First-principles data

melilite-type Ba2MgGe2O7 was studied in HSE06, where its calculated band gap equals 5.53 eV.
Within PBEsol, Ca3Hf5C5O3 [P4/mmm] is found to have a shear modulus of 137 GPa and a Young's modulus of 328 GPa.
The (0001) surface of 1T-ZrS2 [P-3m1] was studied in r²SCAN, where its surface energy equals 0.04 J/m².
FeCoP [Pnma] was studied in r²SCAN, where its volume equals 10.8 Å³ per atom.
Within r2SCAN+rVV10, GdSc22CrTe12S24 [Pmm2] (remark: the magnetic order is undecided) is found to have a net magnetic moment of 0.07 μB per atom.
KCu15Zn8Si8Te16S16 [P1] (no spin) was studied in r2SCANh, where its density equals 5.00 g/cm³.
Y2CdGa3Ge [P-3m1] was studied in PBEsol, where its calculated band gap equals 0.00 eV.
Sc28InAs18Te14 [P-3m1] (no spin) was studied in r2SCAN+rVV10, where its formation energy equals -1.48 eV per atom.
The point defect H_{i} in ordered Mg0.5Zn0.5O [P4/mmm] was studied in the study of a defect (r2SCAN, against HSE06's band edges), where its defect's formation energy in mid-gap, under the growth that favours it equals 1.60 eV.
Within r²SCAN, GeS2 [P-3m1] is found to have a volume of 20.8 Å³ per atom. Measurements on GeS2 (I-42d) find a volume of 22.88 Å³/atom (diffraction).
Within r²SCAN, the (0001) surface of Ti4Au3N2 [P63/mmc] is found to have a work function of 4.22 eV.
Within HSE06, KCuPtS3 [P6_3/mcm] is found to have a calculated least direct gap of 2.03 eV and a calculated band gap with spin-orbit coupling of 1.60 eV.